Calculated properties

crystal  space group  system  theory  result  experiment
barium iron oxide (Ba4Fe4O11)  Amm2  -  r2SCAN+U  theoretical band-gap energy 0.57 eV  -
ZrNCl  P2_13  -  r2SCAN+rVV10  theoretical density 4.87 g/cm^3; energy above the lowest-energy combination of other phases 304 meV atom⁻¹; atomization energy per atom 5.91 eV atom⁻¹  -
MnP-type RuP  -  -  DFT-HSE06  theoretical density 8.29 g/cm^3; energy above the lowest-energy combination of other phases -55 meV atom⁻¹  density = 8.194 g/cm³ (x-ray)
Ti2SeBr4  Imm2  bands: r2scan  DFT-r2SCAN  bandwidth W of the frontier d states 3.83 eV; t_max (frontier d bands) 0.490 eV; electronic dimensionality from the connectivity of the dominant hopping integrals 2; spread in frontier d-orbital energies ε_d 1.45 eV  -
V4NF5  C2  -  r2SCAN+U  largest atom-resolved magnetic moment 2.14 μB; net magnetization 0.00 T; min(E_non-FM) − E_FM -60 meV per magnetic atom  -
NaGeCl3  R3c  -  DFT-HSE06  theoretical band-gap energy 3.24 eV  -
CrB-type PtNd  -  -  DFT-PBE  elastic shear modulus 29.9 GPa; Young's modulus of elasticity 81 GPa  -
Rb4Sn9 intermetallic  I4mm  -  DFT-HSE06  theoretical lowest direct bandgap 1.80 eV  -
Ti4TcSi3  I4/mcm  -  DFT-r2SCAN  heat of formation -0.84 eV atom⁻¹  -
BeSi4As2  I4_1/amd  -  DFT-r2SCAN  average volume per atom 19.5 Å³/atom  -
cesium chromium fluoride (Cs2CrF4)  P4/mmm  -  DFT-HSE06  theoretical band-gap energy 4.23 eV  -
Lu3Rb3Te2S4  P-3m1  -  DFT-HSE06  theoretical band-gap energy 1.21 eV  -
CoSO4F  C2/c  -  r2SCAN+U  maximum spin polarization of the current over all directions 0.0 %; maximum altermagnetic splitting ΔE_max 0.00 eV; average altermagnetic spin splitting 0.000 eV; energy by which the lowest altermagnetic ordering is favored over its best non-AM competitor -9.3 meV per magnetic atom  -
lanthanum platinum hydride (LaPtH6)  R-3m  -  DFT-r2SCAN  theoretical density 7.10 g/cm^3; atomization energy per atom 3.37 eV atom⁻¹; electronic density of states at the Fermi level N(E_F) 0.19 per eV per atom  -
rubidium iron rhenium oxide (RbFeReO5)  C2/m  -  r2SCAN+U  theoretical density 6.02 g/cm^3; energy above the lowest-energy combination of other phases 171 meV atom⁻¹  -
CH3O2N3S  P-1  -  r2SCAN+D4  average volume per atom 11.2 Å³/atom  volume = 11.45 Å³/atom (120 K, diffraction)
AlBS3  Cc  -  HSEsol  theoretical band-gap energy 3.25 eV  -
AgLiB2O4  P2_1  -  r2SCAN+rVV10  theoretical lowest direct bandgap 2.37 eV  -
HfRb2OF4  Pnma  -  DFT-r2SCAN  ε_∞ (r2SCAN) 2.38  -
Mo5B2P  I4/mcm  -  DFT-PBE  magnetic moment per atom 0.00 μB per atom  -
cesium potassium zinc arsenide (Cs2K3Zn5As5)  Amm2  -  DFT-HSE06  theoretical band-gap energy 1.08 eV  -
SnBaTeO6  P312  -  DFT-r2SCAN  magnetic moment per atom 0.00 μB per atom  -
GaPH3Cl3  P6_3mc  -  r2SCAN+D4  magnetic moment per atom 0.00 μB per atom  -
PbCdO2F2  Fdd2  -  DFT-HSE06  theoretical band-gap energy 1.15 eV  -
TaAs2  C2/m  -  DFT-r2SCAN  theoretical density 10.14 g/cm^3; energy above the lowest-energy combination of other phases -113 meV atom⁻¹; atomization energy per atom 5.10 eV atom⁻¹; electronic density of states at the Fermi level N(E_F) 0.07 per eV per atom  density = 10.34 g/cm³ (NbAs2 type, X-ray density, X-ray diffraction)
Ba2CaAl3Si3  P-31m  -  DFT-r2SCAN  heat of formation -0.44 eV atom⁻¹  -
lithium zinc gallium phosphide (LiZnGa3P4)  P-43m  -  r2SCANh  magnetic moment per atom 0.00 μB per atom  -
LiFeP  P4/nmm  double counting: fixed, kelvin: 600  PBEsol+DMFT at 600 K with a fixed double counting  magnetic-ion share of the DMFT DOS at the gap edge where that share is smaller (0 if gapless or if a wide band sets the gap) 0.0 %  -
DyMg8 intermetallic  I4/mmm  -  DFT-PBE  average volume per atom 23.9 Å³/atom  -
β-pyrochlore Os2CsO6  -  -  DFT-PBE  magnetic moment per atom 0.00 μB per atom  -
cesium silver chloride (CsAgCl2)  P3_121  -  DFT-r2SCAN  average volume per atom 36.5 Å³/atom  CsAgCl2 (Cmcm): volume = 29.84 Å³/atom (diffraction)
lutetium manganese silicide (LuMnSi2)  Cmcm  -  DFT-r2SCAN  bulk modulus 127 GPa  -